Calculated properties

crystal, space group, system, functional, remark, result, experiment
wurtzite zinc(II) selenide, -, "(11-20)-oriented surface, 11.9 Å thick layer", PBEsol, -, average distance from each atom to its closest neighbor 2.402 angstrom; vertical distance between the film's topmost and bottommost nuclei 10.27 angstrom; minimum nearest-neighbour distance 2.364 angstrom, -
Rb2KScH6, Fm-3m, "(110) surface, 6.5 Å film", PBEsol, doubtful: it includes the strain energy of another functional's geometry, surface energy σ 0.25 J/m2, -
titania, Pnma, "(001)-oriented surface, 18.0 Å thick layer", WC, -, VBM depth below vacuum 6.43 eV, "TiO2 (P42/mnm): ionisation energy = 7.57 eV (single crystal, (001) face, UPS work function plus XPS valence-band edge)"
HfZrTiN3, P3m1, "neutral point defect V_Zr, periodic cell with 24 atoms", optB88-vdW, -, density of electronic states g(E) within roughly 0.4 eV on either side of the Fermi level 0.322 states/eV per atom, -